Computed values

HSE06+D3 predicts that GeO3Si (space group R-3, No. 148) has a cell volume per atom of 12.3 Å³ per atom. Boltzmann equation in r2SCAN gives Lu2O4Sr (space group Cmcm, No. 63) a Wigner coherence term as a fraction of the total lattice thermal conductivity at 300 K (r2SCAN, Boltzmann transport) of 3.70 %, a lattice thermal conductivity anisotropy ratio κ_max/κ_min at 300 K (BTE, r2SCAN) of 1.96, a worst-direction phonon thermal conductivity k_ph at 300 K (Boltzmann transport, r2SCAN) of 6.34 W/(m·K), a mean relative phonon linewidth at 300 K (BTE, r2SCAN) of 1.93 % and an average lattice thermal conductivity at 300 K (r2SCAN) of 8.91 W/(m·K). r2SCANh gives CaGa2S4 (space group Fddd, No. 70) an electronic dielectric constant of 4.98, a lowest optical phonon frequency ω_opt(Γ) of 55 cm^-1 and a frequency of the highest optical mode at the Γ point (LO–TO splitting included) of 418 cm^-1. TASK gives Ag2S3 (space group Fdd2, No. 43) a calculated direct–fundamental bandgap difference (TASK) of 0.06 eV. DFT (r2SCAN) predicts that AgSScSe (space group R3m, No. 160) has a modulus of rigidity (G) of 20 GPa and a modulus of elasticity in tension of 56 GPa. r2SCAN+rVV10 gives BiO9Sb3 (space group P21/m, No. 11) a cell volume per atom of 12.6 Å³ per atom. AMSET without the carriers' screening of phonons (r2SCAN's bands fitted to HSE06's, with spin-orbit coupling) predicts that double perovskite La2MgO6Pt has a POP share of the total electron scattering rate at 900 K (pure crystal) of 95 %, a best-to-worst-axis S²σ ratio at 900 K from AMSET, at the electron concentration that maximizes the best-axis S²σ of 1.7, a maximum n-type power factor along the best axis at 900 K (AMSET) of 3.2 μW/(cm K²), an electrical conductivity σ calculated with AMSET for 10¹⁹ cm⁻³ electron doping at 900 K of 1 S/cm and a μ_e (n = 10¹⁹ cm⁻³, 900 K, AMSET) of 1 cm2/V·s. DFT (PBEsol) predicts that Pd5Pt2 (space group C2/m) has a cell volume per atom of 14.7 Å³ per atom. DFT (r2SCAN) predicts that CdCu2SSnTe3 (space group Cm, No. 8) has a r2SCAN high-frequency relative permittivity of 13.40. HSE06+D3 gives BiBrO2Pb (space group I4mm, No. 107) a net magnetic moment μ of 0.00 μB/atom. Meep, on r2SCAN predicts that β-BMo has a wire-grid ER (365 nm) of 27.9 dB and a WGP transmittance T at λ = 365 nm of 65 %. DFT (r2SCAN) gives ErFe6Ge6 (space group P6/mmm, No. 191) a heat of formation of -0.22 eV per atom. DFT (r2SCAN) gives NbSn (space group P213) a calculated energy gap of 0.00 eV. hybrid DFT (HSE06) gives AgIn5Te8 (space group P-42m, No. 111) a calculated energy gap of 1.10 eV. In experiments on it, the band gap is 1.11 eV (optical). Boltzmann equation in the hybrid HSE06 gives CaN3W (space group C2/m, No. 12) a ratio of coherences' conductivity κ_C to total lattice thermal conductivity at 300 K (Boltzmann equation, HSE06) of 4.00 %, a κ_ph anisotropy ratio (max/min, 300 K, HSE06-BTE) of 1.98, a smallest principal value of the HSE06 BTE lattice thermal conductivity tensor at 300 K of 3.56 W/(m·K), a mode-averaged phonon linewidth normalized by frequency at 300 K with the HSE06 hybrid functional of 2.1 % and a HSE06 lattice thermal conductivity κ_lat at 300 K, averaged over x, y and z of 4.96 W/(m·K). r2SCAN+U, with HSE06's ε∞ gives double perovskite Ca2NiO6W a static dielectric constant ε_0 of 18.4. DFT (r2SCAN) gives La2O5Zr (space group Pnma, No. 62) (remark: without LO-TO splitting) an ω_max(Γ) of 599 cm^-1. DD-r2SCANH with spin-orbit coupling gives Ba2In2O5 (space group Ima2) a calculated energy gap of 3.15 eV. Measurements on it find an optical gap of 2.94 eV (at an unstated temperature, by diffuse reflectance spectroscopy, on a polycrystal). r2SCAN with the coupling to phonons gives SbTb5Te5 (space group C2/m, No. 12) a γ (r2SCAN) of 10.05 mJ/(mol K²). AMSET, without screening, in r2SCAN with spin-orbit coupling gives Lu6UO12 (space group R-3) (temperature: 900, carriers: electrons, doping: 19) an AMSET thermopower at n = 10¹⁹ cm⁻³ and T = 900 K of -576 μV/K. r2SCAN+rVV10 gives Rb2S2Se (space group Cmc21, No. 36) a cell volume per atom of 30.2 Å³ per atom. DFT (r2SCAN) predicts that Si4Sr3 (space group C2/c, No. 15) has a heat of formation of -0.48 eV per atom. DFT (r2SCAN) gives N4Sc2Zr3 (space group C2/m, No. 12) a bulk modulus of 198 GPa. DFT (r2SCAN) gives the (310) surface of Mg2PSb3Si2 (space group C2, No. 5) (remark: may be polar) a γ_surf of 0.64 J m-2. BSE on r2SCAN predicts that BeAl2S4 (space group I-42m) has a Be K-edge linear dichroism of 11.18 Mb and an E_CBM − E_peak for the first Be K-edge XANES peak (BSE) of 0.1 eV. DFT (r2SCAN) gives Sc3ZrN3 (space group C2/m) a heat of formation of -1.82 eV per atom. hybrid DFT (HSE06) predicts that Ag2CdSeSiTe3 (space group Cm, No. 8) has a calculated E_g^dir of 1.14 eV. r2SCAN+rVV10 predicts that CuNa2P (space group Cmcm, No. 63) has a modulus of rigidity (G) of 24 GPa and a modulus of elasticity in tension of 60 GPa. hybrid DFT (HSE06) gives Cl13F7Sb4 (space group P1, No. 1) a HSE06 Fermi surface complexity factor for electrons of 1, a smallest principal electron effective mass (HSE06) of 0.55 m_0, a HSE06 electron effective mass along the heaviest direction of 1.18 m_0, a minimum same-k energy spacing from the lowest conduction band to the next near the conduction band minimum in HSE06 of 0.89 eV, an assured n-type complexity factor calculated with the HSE06 hybrid functional of 1 and an assured electron density-of-states effective mass (HSE06) of 0.82 m_0. r2SCAN+rVV10 gives LiAlGeTe4 (space group I-4) a heat of formation of -0.47 eV per atom. r2SCAN, from the Fermi surface predicts that Ti6IrGa (space group Pm-3) has a mean plasma energy ħω_p of 2.55 eV. phonons alone in PBEsol, with the spins held in order, at 300 K gives Mn3Ni5 (space group Cmmm, No. 65) an electron mean free path due to electron-phonon scattering at 300 K of 10.0 nm and a phonon-limited electrical resistivity at 300 K of 14.63 μΩ cm.